Calculated properties

Crystal	Space group	Case	measured	Theory	Remark	Result
TiV5	P-3m1, #164	-	-	AM05	-	average volume per atom 13.5 Å³/atom
MnPd2Cu	Fm-3m, #225	-	-	DFT (LDA)	-	net spin moment 1.11 μB/atom
MgBeGe2P4	I-4	on the lattice of MgBeSn2P4	-	DFT (r2SCAN)	-	wavenumber of the lowest-lying optical phonon at the Brillouin zone centre (negative if imaginary) 133.9 1/cm; average ε_∞ 9.850; isotropically averaged refractive index n(λ → ∞) 3.139
Na2CdTiO4	I-4, #82	-	-	DFT (r2SCAN)	-	a-axis length 5.097 Å; c 9.226 Å; ρ 3.745 g/cc; mean distance to the closest neighbouring atom 1.990 Å; mean separation ⟨d⟩ between sodium and its 4 closest neighbors 2.308 Å
RbCdBiF6	P312, #149	-	-	HSE06+BSE	-	exciton binding energy (lowest direct state) 1.966 eV; first bright exciton energy E_X 4.149 eV; 589 nm refractive index with excitonic contributions included 1.681
ordered Mg0.75Cd0.25As2	C222, #21	-	-	PET-OMAD-S (machine-learned potential)	-	bulk modulus B 38 GPa
Ga5Al3TeSe7	P3m1, #156	under biaxial strain of -1.5% in the (0001) plane	-	vdW-DF-cx	-	calculated smallest valence-to-conduction band gap at the same k-point 0.574 eV
Co3NiAl8	Pm-3m, #221	-	-	DFT (r2SCAN)	-	average volume per atom 14.8 Å³/atom
Ge5Si3	Cm	+2% biaxial strain in the (010) plane	-	Tersoff (force field)	without LO-TO splitting	highest optical phonon frequency at Γ 429 1/cm
ordered GaP0.25As0.75	Pm, #6	lattice fixed to that of Al4PAs3	GaP0.25As0.75 (alloy, F-43m): band gap = 1.72 eV (film, photoluminescence)	r2SCAN+D3(BJ)	-	calculated E_gap 1.15 eV
GeSi8C	R3m, #160	-	-	DFT (PBEsol)	-	average volume per atom 18.3 Å³/atom
Hf3Fe2CoPt6	C2/m, #12	-	-	DFT (PBEsol)	doubtful: it relaxed to a cell whose proportions differ from the given one's by over 8%	net spin moment 0.39 μB/atom
CsOsF6	R-3m, #166	+2.4% [1-100]/[11-20] shear strain	-	hybrid DFT (HSE06)	without LO-TO splitting	highest optical phonon frequency at Γ 693 1/cm
MgHgTe2	P3m1	at 2 GPa	-	SG4	-	calculated smallest valence-to-conduction band gap at the same k-point 0.421 eV
Pt3Si2	Cmcm	-	-	DFT (r2SCAN)	-	ρ 14.21 g/cc; mean distance to the closest neighbouring atom 2.486 Å; a-axis length 3.267 Å; unit cell dimension b 12.13 Å; c 7.566 Å; mean separation ⟨d⟩ between silicon and its 7 closest neighbors 2.527 Å
HfTiWSi6	P2, #3	-	-	PET-OMAD-S (machine-learned potential)	-	bulk modulus B 161 GPa
ordered WSe1.5Te0.5	P3m1, #156	under biaxial strain of +3% in the (0001) plane	-	r2SCAN+rVV10	-	a-axis length 3.457 Å; c 13.24 Å; ρ 8.875 g/cc; mean distance to the closest neighbouring atom 2.588 Å; distance from tellurium to the closest atom in its first coordination shell 2.716 Å; largest Te–ligand distance in the first coordination shell 2.716 Å
ordered Zn0.5Cd0.5At2	P2221, #17	-	-	DFT (PBEsol)	-	wavenumber of the lowest-lying optical phonon at the Brillouin zone centre (negative if imaginary) 17.25 1/cm
AuAgCl6	R-3, #148	under biaxial strain of -1% in the (0001) plane	-	N12	without LO-TO splitting	highest optical phonon frequency at Γ 297 1/cm
Na2InAlS4	I-4, #82	-	-	evGW0@PBEsol	-	calculated E_gap 4.28 eV
Ag2CdGeS4	I-42m, #121	lattice fixed to that of Ag2CdSnS4	-	DFT (LDA)	-	wavenumber of the lowest-lying optical phonon at the Brillouin zone centre (negative if imaginary) 45.76 1/cm
Al2GeS	I-42d, #122	-	-	DFT (PBEsol)	-	average volume per atom 21.8 Å³/atom
Al4SiC4	P63mc, #186	ε_[1-100] = +1%, uniaxial	unstrained Al4SiC4 (hexagonal wurtzite-type Al4SiC4, P63mc): smallest direct gap = 3.2 eV (phase modulated spectroscopic ellipsometry)	AM05	-	calculated smallest valence-to-conduction band gap at the same k-point 1.636 eV
VNi6Bi	P4/mmm, #123	under biaxial strain of -3% in the (001) plane	-	DFT (r2SCAN)	-	wavenumber of the lowest-lying optical phonon at the Brillouin zone centre (negative if imaginary) -58.61 1/cm
BaSr3Ag4Sb4	C2/m, #12	-	-	hybrid DFT (HSE06)	-	average volume per atom 29.5 Å³/atom
CoAl3	P63/mmc, #194	-	CoAl3 (phase not stated): formation enthalpy = -36.4 kcal/mol, or -0.395 eV/atom (298 K)	DFT (PBEsol)	-	heat of formation -0.41 eV/atom
SrCu2O2	I41/amd, #141	under biaxial strain of +1.5% in the (001) plane	unstrained SrCu2O2 (I41/amd): band gap = 3.3 eV	B3PW91	-	calculated E_gap 3.65 eV
ordered EuGa0.5Al0.5	R3m, #160	-	-	rVV10	-	density of electronic states g(E) within roughly 0.2 eV on either side of the Fermi level 3.138 states/eV per atom; average Fermi velocity 0.688 10⁵ m/s; spin polarization near E_F 79.94 %; largest atomic spin magnetic moment 6.968 μ_B
Nb2VAl3	C2/m	-	-	hybrid DFT (HSE06)	-	average volume per atom 15.7 Å³/atom
VMoIrAu	Pmmm, #47	-	-	hybrid DFT (HSE06)	without LO-TO splitting	highest optical phonon frequency at Γ 223 1/cm
ZrMoNbN3	P3m1, #156	-	-	DFT (r2SCAN)	-	wavenumber of the lowest-lying optical phonon at the Brillouin zone centre (negative if imaginary) 111.8 1/cm
CeFeCoP2	I-4m2, #119	-	-	PBEsol+SOC	-	calculated E_gap 0.00 eV